{"compound": "Ge1 O4 Zr1", "space_group": "I-4m2, no. 119", "method": "r2SCAN", "hole mass (harmonic mean over directions) [m_e]": 5.319}
{"compound": "Cr1 O4 Ta1", "space_group": "Cmmm, no. 65", "method": "PBE", "shear modulus (Hill average) [GPa]": 103.0, "Young's modulus (Hill average) [GPa]": 266.2, "largest spin moment on one atom [μB]": 2.784, "Poisson's ratio (Hill average)": 0.292, "longitudinal speed of sound in a polycrystal [km/s]": 6.877, "transverse speed of sound in a polycrystal [km/s]": 3.729, "lab value": "Cr1 O4 Ta1 (alloy, P42/mnm): shear modulus = 107 GPa, Young's modulus = 268 GPa"}
{"compound": "Ag1 Cu1 S1", "space_group": "Cmcm, no. 63", "system": "under biaxial strain of +3% in the (001) plane", "method": "PBEsol", "remark": "doubtful: it relaxed to a cell whose proportions differ from the given one's by over 8%", "energy relative to the unstrained cell [meV/atom]": 13.14, "mean in-plane stress, positive in tension [GPa]": 3.955}
{"compound": "Co1 Cu1 Si2", "space_group": "Pmc2_1, no. 26", "system": "+2% (001) biaxial strain, out-of-plane dimension fixed", "method": "MACE-MPA-0 (machine-learned potential)", "energy relative to the unstrained cell [meV/atom]": 8.319, "mean in-plane stress, positive in tension [GPa]": 5.060}
{"compound": "zinc blende ZnS", "space_group": "F-43m", "system": "+2% biaxial strain in the (001) plane, other dimensions held", "method": "LDA", "energy relative to the unstrained cell [meV/atom]": 7.746, "mean in-plane stress, positive in tension [GPa]": 3.452}
{"compound": "TiSiO4", "space_group": "P2", "system": "+1.5% biaxial strain in the (100) plane", "method": "PBEsol", "energy relative to the unstrained cell [meV/atom]": 0.436, "mean in-plane stress, positive in tension [GPa]": 0.683}
{"compound": "Fe1 Sb3", "space_group": "Im-3, no. 204", "method": "PET-OMat-S (machine-learned potential)", "lowest optical phonon at the zone centre (negative if imaginary) [cm⁻¹]": 67.66}
{"compound": "Al5 Co1 Ni2 Pt2", "space_group": "C2/m, no. 12", "system": "+1.6% axial strain in the [010] direction", "method": "PBEsol", "longest distance from Al to its first shell of neighbours [Å]": 3.097, "mean transverse strain [%]": -0.564}
{"compound": "Sb2 Se1 Te2", "system": "2D sheet, -1.5% in-plane biaxial strain", "method": "LAK", "remark": "doubtful", "electron affinity [eV]": 3.71}
{"compound": "ordered Sn1.5GeSi0.5N4", "space_group": "Pm, no. 6", "system": "-0.75% axial strain in the [100] direction", "method": "PBE", "longest distance from N to its first shell of neighbours [Å]": 2.058, "mean transverse strain [%]": 0.213}
{"compound": "Ca1 Ni10 Zr1", "space_group": "P6/mmm, no. 191", "method": "PBE", "volume [Å³/atom]": 13.3}
{"compound": "Cs2CrCl4", "space_group": "I4/mmm", "system": "+1% biaxial strain in the (001) plane", "method": "PBEsol", "strain normal to the (001) plane [%]": -0.551}
{"compound": "ordered Ge0.25Si0.75", "space_group": "Pmn2_1, no. 31", "system": "under biaxial strain of -1.5% in the (010) plane", "method": "PBEsol", "lowest optical phonon at the zone centre (negative if imaginary) [cm⁻¹]": 90.95}
{"compound": "Ge1 O4 Te1", "space_group": "Cmmm, no. 65", "system": "cell parameters taken from SnTeO4", "method": "PBEsol", "calculated smallest direct gap [eV]": 1.100}
{"compound": "S2 W1", "space_group": "P6_3/mmc, no. 194", "system": "under biaxial strain of +2.4% in the (0001) plane", "method": "LDA", "energy relative to the unstrained cell [meV/atom]": 17.69, "mean in-plane stress, positive in tension [GPa]": 6.986}
{"compound": "In2GaAlN4", "space_group": "I-4", "system": "+4.5% shear strain between [100] and [001]", "method": "PBEsol", "energy relative to the unstrained cell [meV/atom]": 9.647, "shear stress [GPa]": 5.282}
{"compound": "B2 ScAl", "method": "PBEsol", "density of states within about 0.2 eV of the Fermi level [states/eV per atom]": 0.399, "mean Fermi velocity [10⁵ m/s]": 4.533, "shear modulus (Hill average) [GPa]": 44.12, "Young's modulus (Hill average) [GPa]": 112.1, "elastic constant C11 [GPa]": 97.96, "elastic constant C12 [GPa]": 73.00}
{"compound": "Sn2GeC", "space_group": "P-4m2", "system": "+2% biaxial strain in the (001) plane", "method": "r2SCAN", "energy relative to the unstrained cell [meV/atom]": 7.008, "mean in-plane stress, positive in tension [GPa]": 2.594}
{"compound": "Ba2 O6 Sn1 Zr1", "space_group": "P4/mmm, no. 123", "method": "PBE", "density [g/cm³]": 6.480, "mean distance to the nearest neighbour [Å]": 2.268, "lattice constant a [Å]": 4.217, "lattice constant c [Å]": 8.366, "mean distance from the Zr site to its 5 nearest neighbours [Å]": 2.107}
{"compound": "Cd1 Sb2", "space_group": "Pna2_1, no. 33", "method": "PBEsol", "mean electron mass [m_e]": 0.11}
{"compound": "VW2NbS8", "space_group": "Pmm2", "system": "+1.6% biaxial strain in the (010) plane", "method": "PBE+D3(BJ)", "net moment [μB/atom]": 0.12}
{"compound": "KNa5S6", "space_group": "Amm2", "method": "AM05", "energy of formation [eV/atom]": -0.87}
{"compound": "Ba1 Cs1 Sb4", "space_group": "Pm, no. 6", "system": "under biaxial strain of +0.5% in the (100) plane", "method": "PBE+D3", "calculated band gap [eV]": 0.00}
{"compound": "O3 W1", "space_group": "Pm-3m, no. 221", "system": "under biaxial strain of +1% in the (110) plane", "method": "PBE0@PBE", "calculated band gap [eV]": 2.75, "lab value": "unstrained O3 W1 (phase not stated): band gap = 2.8 eV (indirect, approximate)"}